Simulation summary

formula, space group, experimental value, method, result
cubic IrLiSbSc, "F-43m, cubic", -, PBE, theoretical minimum vertical gap between the valence and conduction bands 0.84 eV
RbSbO2, C2/c, -, HSE06, theoretical minimum vertical gap between the valence and conduction bands 3.23 eV
rhombohedral Ag3As2Cs3, "R-3m, rhombohedral", -, HSE06, theoretical minimum vertical gap between the valence and conduction bands 2.10 eV
monoclinic GaLuO3, "C2/m, monoclinic", GaLuO3 (phase not stated): density 8.8 g/cm³, HSE06, theoretical minimum vertical gap between the valence and conduction bands 4.67 eV; ρ 7.46 g/cm^3
triclinic F7MgMnSb, "P1, triclinic", -, r2SCAN+rVV10, theoretical minimum vertical gap between the valence and conduction bands 2.52 eV
orthorhombic As2BK3, "Immm, orthorhombic", -, HSE06, theoretical minimum vertical gap between the valence and conduction bands 2.36 eV
LiSrNiF6, Cc, -, r2SCAN+U, theoretical minimum vertical gap between the valence and conduction bands 1.33 eV
monoclinic BaO3Pb2, "Cm, monoclinic", -, HSE06, theoretical minimum vertical gap between the valence and conduction bands 2.20 eV
trigonal BiCuP2Se6, "P-31c, trigonal", "band gap 1.2 eV (powder, 295 K, diffuse reflectance)", HSE06, theoretical minimum vertical gap between the valence and conduction bands 1.79 eV
trigonal Cl6TlVW, "P3m1, trigonal", -, r2SCAN+U, theoretical minimum vertical gap between the valence and conduction bands 2.74 eV
Ruddlesden-Popper Ba2O4Pb, -, -, HSE06, theoretical minimum vertical gap between the valence and conduction bands 3.17 eV
orthorhombic K2S3, "Cmc2_1, orthorhombic", -, HSE06, theoretical minimum vertical gap between the valence and conduction bands 2.41 eV
tetragonal Bi2CsMg2Rb, "P4mm, tetragonal", -, HSE06, theoretical minimum vertical gap between the valence and conduction bands 1.07 eV
cubic AgCl6Cs2Mo, "Fm-3m, cubic", -, r2SCAN+rVV10, theoretical minimum vertical gap between the valence and conduction bands 1.74 eV
orthorhombic CaSnSr, "Pnma, orthorhombic", -, HSE06, theoretical minimum vertical gap between the valence and conduction bands 0.66 eV; ρ 3.88 g/cm^3
Mg(BF4)F, Cmc21, -, r2SCAN+U, theoretical minimum vertical gap between the valence and conduction bands 7.30 eV
monoclinic P2S6Zn2, "C2/m, monoclinic", -, HSE06, theoretical minimum vertical gap between the valence and conduction bands 3.61 eV
monoclinic BCsH4S4, "Cc, monoclinic", -, HSE06, theoretical minimum vertical gap between the valence and conduction bands 5.17 eV
monoclinic BiO3Sr, "P2_1/c, monoclinic", -, HSE06, theoretical minimum vertical gap between the valence and conduction bands 2.02 eV
KCuZnTe2, I-4m2, -, HSE06, theoretical minimum vertical gap between the valence and conduction bands 1.94 eV
Cs4Pb3P4S15, P1, -, r2SCAN, theoretical minimum vertical gap between the valence and conduction bands 2.68 eV
monoclinic F2LiLuO, "P2_1/c, monoclinic", -, HSE06, theoretical minimum vertical gap between the valence and conduction bands 6.65 eV
orthorhombic CoCr2MnP2, "Pmc2_1, orthorhombic", -, r2SCAN, theoretical minimum vertical gap between the valence and conduction bands 0.50 eV
rhombohedral KS2Y, "R-3m, rhombohedral", -, r2SCANh, theoretical minimum vertical gap between the valence and conduction bands 4.10 eV; ρ 3.09 g/cm^3; ΔE vs. competing phases -212 meV per atom